O1-nickel(IV) oxide [P-3m1], Cd substitutional on Ni, Cd doping level: 16.7% / MS1 / total spin moment per cell 2 μB / largest single-site spin moment (m_max) 0.259 μB
trigonal Sr2Mg6Sn3 [P31m], neutral Sn on the Sr site, 33-atom simulation cell / HSE06 hybrid DFT / N(E) within ~0.4 eV of EF 0.274 states/eV per atom
monoclinic HfSi2 (hafnium disilicide) [C2/c], Sc substitutional on Hf, on 1 of 10 sublattice sites / r2SCAN meta-GGA / substitutional energy -0.17 eV
orthorhombic Sc6PtCu5 [Cmmm] / WC (remark: doubtful: it includes the strain energy of another functional's geometry) / formation enthalpy -0.44 eV/atom
ScAgTe2 [P-3m1], Se substituting for Te, 25% Se / HSE06 hybrid DFT / cell parameter a 4.123 angstrom / unit-cell parameter c 6.897 angstrom / average distance from the dopant site to its 6 nearest neighbors 2.878 angstrom / ΔV_atom/V_atom -4.287 %
trigonal InGaF6 [P-31c], neutral interstitial H, vs. pure elements, 48 atoms/cell / GGA-PBEsol / defect formation enthalpy ΔHf 1.13 eV
tetragonal Mg2Pt5As2 [P4/mmm] / PET-OMat-S (machine-learned potential) / formation enthalpy -0.47 eV/atom
monoclinic Zr3TiMoC5 [Cm], neutral C monovacancy (site 2 of 5), vs. pure elements, 30 atoms/cell / GGA-PBEsol / defect formation enthalpy ΔHf 0.83 eV
Ge2Sb2SeTe4 [Cm], Sn substituting for Sb (next to 2 Se and 4 Te), 1 in 8 / HSE06 hybrid DFT (remark: doubtful) / calculated widest band gap in the vicinity of the Fermi level 0.307 eV / calculated occupied-unoccupied gap 0.000 eV [experimental value: Ge2Sb2SeTe4 (alloy, R-3m): band gap 0.59 eV (film, FTIR reflectance and ellipsometry)]
rhombohedral Mg2LaZn2Sn2 [R-3m], (11-20) surface, 9.4-Å-thick slab / r²SCAN+SOC / calculated E_gap 0.00 eV
Sr2Cu [I4/mcm], (101) surface, 10.3 Å film / HSE06 hybrid DFT (remark: doubtful: it includes the strain energy of another functional's geometry) / surface energy 0.37 J/m^2
orthorhombic Sr3VN3 [Cmcm], neutral N self-interstitial, vs. pure elements, 28 atoms/cell / BLYP (remark: doubtful: it includes the strain energy of another functional's geometry) / defect formation enthalpy ΔHf -0.14 eV